According to GGA-PBEsol, YVO4 (I41/amd) (-1.5% biaxial strain in the (001) plane) has a volume of 12.9 Å³ per atom. When unstrained YVO4 (I41/amd) is measured, the volume is 13.28 Å³/atom (diffraction).
At the GGA-PBEsol level, MgPtH$_{4}$ (Immm) shows an elastic Debye temperature of 302.2 K.
According to LC-ωPBE, GaAl$_{4}$BAs$_{6}$ (Cm) has a calculated smallest direct gap of 5.795 eV.
According to r²SCAN, Mg$_{2}$ZnO$_{3}$ (I4/mmm) (+1.2% strain applied along the [110] axis) has a mean transverse strain of -0.330 %.
At the r²SCAN level, BaGa$_{2}$SiSe$_{6}$ (P1) shows a static dielectric constant of 13.3.
At the GGA-PBEsol level, K2VBr3F (Immm) (remark: not the ground state) shows a density of states within about 0.2 eV of the Fermi level of 0.345 states/eV per atom, a spin polarisation near the Fermi level of 100 %, a shear modulus (Hill average) of 10.34 GPa, a Young's modulus (Hill average) of 27.72 GPa, a largest spin moment on one atom of 2.285 μB and a Poisson's ratio (Hill average) of 0.340.
According to HSE06+D3, ScI3 (R-3) has a calculated smallest direct gap of 3.397 eV.
According to GW (G0W0 from HSE06), β-oxalic acid (C$_{2}$H$_{2}$O$_{4}$) (1 GPa) has a calculated smallest direct gap of 7.508 eV.
At the EV93 level, PdTeO$_{4}$ (C2/c) (remark: doubtful) shows a hole mass (harmonic mean over directions) of 5.699 m_e.
According to GGA-PBEsol, TiVTaS$_{6}$ (P3m1) (lattice fixed to that of TiSnTaS$_{6}$) has a magnetic moment of 0.12 μB per atom.
At the HSEsol level, Nb$_{4}$ZnSiC$_{2}$ (P-6m2) shows a volume of 13.9 Å³ per atom.
According to MACE-MPA-0 (machine-learned potential), LiHg$_{2}$BSe$_{4}$ (I-4) has a bulk modulus of 44 GPa.
At the HSE03 level, NaLi$_{2}$GaI$_{4}$ (I4/mmm) shows a calculated band gap of 2.19 eV.
According to PET-OMat-S (machine-learned potential), SnPb$_{2}$SiO$_{8}$ (C2/m) has a shear modulus (Hill average) of 76.48 GPa, a Young's modulus (Hill average) of 196.1 GPa, a Poisson's ratio (Hill average) of 0.282, a longitudinal speed of sound in a polycrystal of 5.707 km/s, a transverse speed of sound in a polycrystal of 3.145 km/s and an elastic Debye temperature of 451.6 K.
At the PET-MAD-S 1.6 (machine-learned potential) level, KLaTe$_{2}$ (R3m) shows a lowest optical phonon at the zone centre (negative if imaginary) of 78.79 cm⁻¹, a mean lattice thermal conductivity at 300 K of 1.991 W/(m K), a lattice thermal conductivity across the c axis at 300 K of 2.415 W/(m K), a lattice thermal conductivity along the c axis at 300 K of 1.145 W/(m K) and a mean lattice thermal conductivity at 300 K with a single isotope of each element of 2.013 W/(m K).
At the GGA-PBEsol level, CaAgZnSi2 (I-4m2) (+1.5% biaxial strain in the (001) plane) shows a volume of 18.3 Å³ per atom.